Computed values

crystal, symmetry, system, functional, volume [Å³ per atom], lab value
BaSrZr2O6, Fm-3m, -, MACE-MPA-0 (machine-learned potential), 15.1, -
OSeSr2, "R-3m, no. 166", -, PBE, 23.8, -
TiSi3C4, Pm, at 3 GPa, PET-MAD-S 1.6 (machine-learned potential), 10.9, -
ordered Hf0.25Zr0.75O2, "Amm2, no. 38", -2% biaxial strain in the (001) plane, PET-MAD-S 1.6+D3(BJ) (machine-learned potential), 10.8, -
Bi2SbS3, P-3m1, at 1.5 GPa, PET-OMat-S (machine-learned potential), 24.0, -
ordered Sn0.5Si0.5O2, "Pnc2, no. 30", -, PBE, 10.1, -
CsCl-type rubidium iodide, -, -, PW91, 44.9, RbI (Fm-3m): volume 49.47 Å³/atom (diffraction)
scandium(III) oxide (Sc2O3), "R-3c, no. 167", +2% uniaxial strain along [0001], CHGNet 0.3.0 (machine-learned potential), 12.0, unstrained Sc2O3 (Ia-3): volume 11.92 Å³/atom (diffraction)